{"formula": "CuNi₂Co", "sg": "P6̄m2", "xc": "DFT (PBE)", "mean atomic volume [Å³ per atom]": 11.1}
{"formula": "SbB₃N₄", "sg": "Pmm2", "xc": "DFT (r2SCAN)", "calculated VBM–CBM gap [eV]": 0.00}
{"formula": "SnO₂", "sg": "P6₂22", "case": "at 4 GPa", "xc": "DFT (PBEsol)", "remark": "doubtful", "hole eff. mass (directional harmonic avg.) [m_e]": 6.943}
{"formula": "AlAuSb₄O₁₂", "sg": "P2/m", "case": "under biaxial strain of +0.8% in the (010) plane", "xc": "AM05", "remark": "doubtful", "N(E) within ~0.4 eV of E_F [states/eV per atom]": 0.098}
{"formula": "MgZnSn2O6", "sg": "Cm", "xc": "DFT (PBE)", "calculated lowest direct bandgap [eV]": 1.435}
{"formula": "SiO2", "sg": "Imma", "case": "-0.8% biaxial strain in the (100) plane", "xc": "non-SCC DFTB (tight binding)", "strain energy per atom [meV per atom]": 1.300, "⟨σ_∥⟩ (tension positive) [GPa]": -1.430}
{"formula": "ordered Ga₀.₅Al₀.₅P", "sg": "F4̄3m", "xc": "DFT (LDA)", "remark": "doubtful: it includes the strain energy of another functional's geometry", "total-energy difference E − E(ordered R3m) [meV per atom]": 0.008}
{"formula": "RbI", "sg": "P6₃/mmc", "case": "at 1 GPa, starting from the wurtzite structure", "xc": "B3LYP", "calculated VBM–CBM gap [eV]": 5.09, "expt.": "RbI (rocksalt, Fm-3m) at ambient pressure: band gap 6.1 eV"}
{"formula": "PtNiCu2", "sg": "C2/m", "case": "at 3 GPa", "xc": "DFT (PBE)", "lattice parameter a [angstrom]": 8.624, "cell parameter along the b axis [angstrom]": 2.662, "lattice parameter c [angstrom]": 4.441, "density ρ [g/cm3]": 12.66, "mean nearest-neighbour (NN) spacing [angstrom]": 2.547, "shortest bond length from Ni to its first coordination sphere [angstrom]": 2.552}
{"formula": "TiNaSi₂O₆", "sg": "C2/c", "case": "uniaxially strained by -1.5% along [100]", "xc": "DFT (PBE)", "d_max from Ti to its first coordination shell [angstrom]": 2.127, "mean ε_trans [%]": 0.380}
{"formula": "MoVCl₆", "sg": "P3̄1m", "case": "under biaxial strain of +1% in the (101̄0) plane", "xc": "rVV10", "magnetic moment [Bohr magnetons per atom]": 0.47}
{"formula": "CuAu-I ordered In₀.₅Ga₀.₅As", "case": "under biaxial strain of +0.75% in the (001) plane", "xc": "DFT (PBE)", "strain energy per atom [meV per atom]": 0.706, "⟨σ_∥⟩ (tension positive) [GPa]": 0.609}
{"formula": "SbInSe₂Te", "sg": "R3m", "xc": "SevenNet-l3i5+D3(BJ) (machine-learned potential)", "c44 [GPa]": 21.37, "Poisson's ratio (Hill)": 0.373}
{"formula": "V₃Sb", "sg": "Pm3̄n", "case": "keeping the Ta₃Sb lattice", "xc": "DFT (PBEsol)", "remark": "doubtful", "N(E) within ~0.2 eV of E_F [states/eV per atom]": 0.889}
{"formula": "fcc In", "xc": "PET-OMAD-S (machine-learned potential)", "mean atomic volume [Å³ per atom]": 25.6, "expt.": "In (I4/mmm): volume 25.49 Å³/atom (diffraction)"}
{"formula": "palladinite (PdO)", "xc": "PET-OMat-S (machine-learned potential)", "c44 [GPa]": 33.97, "Poisson's ratio (Hill)": 0.383, "v_L (polycrystal) [km s⁻¹]": 5.163, "transverse wave speed c_T in a polycrystalline solid [km s⁻¹]": 2.245, "θ_D from elastic constants [K]": 322.3}
{"formula": "ZnCdGaAl3O8", "sg": "R3m", "case": "+1.5% biaxial strain in the (0001) plane, other dimensions held", "xc": "DFT (PBEsol)", "electron effective mass [m_e]": 0.28}
{"formula": "Na₂H₂OTe", "sg": "Pm", "xc": "hybrid DFT (HSE06)", "calculated lowest direct bandgap [eV]": 2.533}
{"formula": "HfTiW4", "sg": "F-43m", "case": "+1.5% shear strain between [001] and [110]", "xc": "DFT (PBE)", "N(E) within ~0.2 eV of E_F [states/eV per atom]": 0.428, "strain energy per atom [meV per atom]": 1.297, "shearing stress (τ) [GPa]": 1.556}
{"formula": "GeSi2O6", "sg": "C2", "case": "-3% uniaxial strain along [100]", "xc": "PET-MAD-S 1.6 (machine-learned potential)", "strain energy per atom [meV per atom]": 2.385, "tension-positive uniaxial stress [GPa]": -1.968}
{"formula": "CdSiNCl", "sg": "P3m1", "xc": "PET-OMAD-S (machine-learned potential)", "remark": "doubtful: it includes the strain energy of another functional's geometry", "formation energy [eV/atom]": -0.10}
{"formula": "SnSSe", "sg": "P3m1", "case": "under biaxial strain of -1.6% in the (0001) plane", "xc": "PBE+D3(BJ)", "mean atomic volume [Å³ per atom]": 23.6}
{"formula": "Nd₂O₂Se", "sg": "P3̄m1", "case": "under biaxial strain of +1% in the (0001) plane", "xc": "DFT (r2SCAN)", "magnetic moment [Bohr magnetons per atom]": 1.20}
{"formula": "Mg₂GePBr₃", "sg": "P4/mmm", "xc": "LAK", "remark": "doubtful", "N(E) within ~0.2 eV of E_F [states/eV per atom]": 0.085}
{"formula": "BiSb₅Se₉", "case": "nanosheet, uniaxially strained in-plane by +1.6%, normal to a shortest lattice vector", "xc": "DFT (PBEsol)", "strain energy per atom [meV per atom]": 1.399, "2D uniaxial stress σ (positive in tension) [N/m]": 1.020, "hole eff. mass (directional harmonic avg.) [m_e]": 0.720}
{"formula": "Sn₂AuAgNi₄", "sg": "P4/mmm", "case": "under biaxial strain of +0.75% in the (001) plane", "xc": "DFT (PBE)", "calculated VBM–CBM gap [eV]": 0.00}
{"formula": "TiZr₂NbO₈", "sg": "I4̄", "xc": "DFT (r2SCAN)", "remark": "doubtful", "N(E) within ~0.4 eV of E_F [states/eV per atom]": 0.368}
{"formula": "SnGeSi3", "sg": "R3m", "xc": "DFT (PBEsol)", "mean atomic volume [Å³ per atom]": 23.2}
{"formula": "W2MoS6", "case": "sheet", "xc": "GLLB-SC", "electron effective mass [m_e]": 0.38}
{"formula": "Nb₄Ti₄Si₅Ge₃", "sg": "Pm", "case": "uniaxially strained by -1.5% along [100]", "xc": "revTPSS", "N(E) within ~0.4 eV of E_F [states/eV per atom]": 0.534}
{"formula": "NbAlCSi", "sg": "R3m", "xc": "revTPSS", "N(E) within ~0.2 eV of E_F [states/eV per atom]": 0.279, "Fermi velocity averaged over the Fermi surface [10⁵ m/s]": 5.885}
{"formula": "CdS", "sg": "P63/mmc", "case": "at 3 GPa", "xc": "DFT (PBE)", "mean atomic volume [Å³ per atom]": 20.3, "expt.": "CdS (F-43m) at ambient pressure: volume 24.81 Å³/atom (diffraction)"}